Compound	Space group	Functional	Result	observed
rock-salt ScN	Fm-3m	PBEsol	VRH Poisson's ratio 0.191; polycrystalline longitudinal sound velocity 9.982 km/s; speed of sound (shear waves, polycrystal) 6.167 km/s; Debye characteristic temperature from elastic data 905.6 K	Debye temperature 721 K
A15 Nb3Ir	-	PBEsol	VRH Poisson's ratio 0.303; polycrystalline longitudinal sound velocity 5.740 km/s; speed of sound (shear waves, polycrystal) 3.051 km/s; Debye characteristic temperature from elastic data 397.3 K	Debye temperature 409 K (polycrystal, calorimetric, low-temperature specific heat)
C	Fd-3m	PBEsol	VRH Poisson's ratio 0.080; empirically estimated Vickers hardness 79.43 GPa; polycrystalline longitudinal sound velocity 18.02 km/s; speed of sound (shear waves, polycrystal) 12.18 km/s; Debye characteristic temperature from elastic data 2225 K	Poisson's ratio 0.07 (diamond, indenter), Vickers hardness 10000 kgf/mm² (diamond, CVD diamond), longitudinal speed of sound 18 km/s (diamond, 293 K), transverse speed of sound 12.3 km/s (diamond, derived from measured elastic constants), Debye temperature 1860 K (diamond)
MgAgSb	F-43m	PET-OMAD-S (machine-learned potential)	VRH Poisson's ratio 0.387; polycrystalline longitudinal sound velocity 3.630 km/s; speed of sound (shear waves, polycrystal) 1.561 km/s; Debye characteristic temperature from elastic data 185.9 K	MgAgSb (I-4c2): longitudinal speed of sound 3.36 km/s, transverse speed of sound 1.715 km/s
zinc-blende BeS	F-43m	PBEsol	VRH Poisson's ratio 0.222; polycrystalline longitudinal sound velocity 8.769 km/s; speed of sound (shear waves, polycrystal) 5.240 km/s; Debye characteristic temperature from elastic data 713.4 K	-
galena (PbS)	Fm-3m	PBEsol	VRH Poisson's ratio 0.268; polycrystalline longitudinal sound velocity 3.669 km/s; speed of sound (shear waves, polycrystal) 2.066 km/s; Debye characteristic temperature from elastic data 231.9 K	Poisson's ratio 0.27 (295 K, Voigt-Reuss-Hill average of measured elastic constants), longitudinal speed of sound 3.77 km/s (galena, mean value for mineral), transverse speed of sound 2.05 km/s (from the shear modulus and density), Debye temperature 225 K (cubic NaCl, calorimetric, 3-D Debye fit to heat capacity, 50 K to room temperature)
antifluorite Li2S	Fm-3m	PBE	VRH Poisson's ratio 0.180; polycrystalline longitudinal sound velocity 7.182 km/s; speed of sound (shear waves, polycrystal) 4.486 km/s; Debye characteristic temperature from elastic data 590.4 K	-
B1 NaF	-	PBE	VRH Poisson's ratio 0.231; polycrystalline longitudinal sound velocity 5.633 km/s; speed of sound (shear waves, polycrystal) 3.330 km/s; Debye characteristic temperature from elastic data 465.8 K	Poisson's ratio 0.236 (NaCl structure, polycrystal, 298 K, Voigt-Reuss-Hill average of single-crystal constants, from single-crystal elastic constants), longitudinal speed of sound 5.66 km/s (cubic, single crystal, 298 K), transverse speed of sound 3.33 km/s (cubic, single crystal, 298 K), Debye temperature 492 K (cubic, single crystal)